Calculated properties

## YAlZrO5 (Amm2), at 6 GPa
HSE results
calculated E_gap: 5.16 eV

## RbO (P63/mmc)
MACE-MPA-0 (machine-learned potential) results
volume: 22.7 Å3/atom

## FeZn13 (C2/m), +2% biaxial strain in the (001) plane, other dimensions held
LDA results
total magnetic moment per atom: 0.04 μ_B/atom

## PdSbI (Pca21)
PBE+D3(BJ) results
first-shell I bond distance (max.): 3.096 angstrom

## HfTi2SiO8 (C2/m)
HSE results
calculated lowest direct bandgap: 3.441 eV

## HfCr3N4 (Pm-3m)
MACE-MPA-0 (machine-learned potential) results
remark: not the ground state
longitudinal wave velocity of the polycrystalline aggregate: 6.367 km s⁻¹
isotropic aggregate VS: 3.216 km s⁻¹
Debye temperature derived from elastic moduli: 502.7 K

## FeCo2Ni4Au (Pmm2), +2% biaxial strain in the (100) plane
r²SCAN results
average DOS within approximately ±0.2 eV of the Fermi level: 0.672 states/eV per atom
spin polarization around the Fermi energy: -57.38 %
maximum local spin moment: 3.040 Bohr magnetons

## WMo6 (Fmmm), +0.75% biaxial strain in the (001) plane
EAM (force field) results
strain energy per atom: 2.510 meV per atom
half-trace of the in-plane stress tensor (compression negative): 3.370 GPa

## CaAl2 (I4/mmm)
GGA-PBEsol results
average DOS within approximately ±0.2 eV of the Fermi level: 0.462 states/eV per atom

## Ti5Nb3 (Pm)
SevenNet-0 (machine-learned potential) results
volume: 17.8 Å3/atom

## SiO2 (P6222)
GGA-PBEsol results
remark: without LO-TO splitting
ω_max(Γ): 1175 cm^-1
experiment: SiO2 (P42/mnm): highest zone-centre phonon 966.2 cm⁻¹ (Raman)

## A15 Nb3Sn (Pm-3n)
LAK results
volume: 19.8 Å3/atom
experiment: volume 18.49 Å³/atom (diffraction)

## ZrSiC2 (P3m1), -2% biaxial strain in the (0001) plane
GGA-PBEsol results
a-axis lattice constant: 3.247 angstrom
lattice parameter c: 11.18 angstrom
mass per unit volume: 4.662 g cm⁻³
mean nearest-neighbor separation: 1.972 angstrom
d_min(Zr–first shell): 2.084 angstrom
first-shell Zr bond distance (max.): 2.256 angstrom

## Sc3Ga2N5 (I4/mmm), on the lattice of Sc3In2N5
HSE06+D3(BJ)-ATM results
calculated E_gap: 1.51 eV

## GeSiO4 (Cmmm), +2.4% uniaxial strain along [001]
rigid-ion Morse (force field) results
remark: without LO-TO splitting
ω_max(Γ): 995 cm^-1

## MgZnO2 (P4/mmm), -3% biaxial strain in the (001) plane
PET-OMat-S+D3(BJ) (machine-learned potential) results
remark: without LO-TO splitting
ω_max(Γ): 479 cm^-1

## CoIrGeSi (Pmn21)
GGA-PBE results
average DOS within approximately ±0.2 eV of the Fermi level: 0.516 states/eV per atom

## Cr3Fe3Ni2C2 (P-4m2), -1.6% uniaxial strain along [110]
PET-OMat-S (machine-learned potential) results
volume: 10.5 Å3/atom

## InGaAlN3 (P3m1)
GW (G₀W₀@PBE) results
calculated lowest direct bandgap: 1.266 eV

## CdHgBr2I2 (P-4m2), -0.5% uniaxial strain along [110]
PBE+D3(BJ) results
mean transverse strain ε_trans: 0.232 %

## Na2BiSbO6 (R3), +1% biaxial strain in the (0001) plane, other dimensions held
GGA-PBE results
remark: doubtful
reciprocal of the direction-averaged inverse hole effective mass: 6.088 mₑ

## thallium gallium diselenide (I4/mcm)
GGA-PBE results
volume: 27.6 Å3/atom
experiment: volume 26.01 Å³/atom (diffraction)

## Ti2HfCN2 (P3m1)
AM05 results
average DOS within approximately ±0.2 eV of the Fermi level: 0.361 states/eV per atom

## CsMn2P2 (I4/mmm)
PW91 results
volume: 21.5 Å3/atom
experiment: volume 23.87 Å³/atom (diffraction)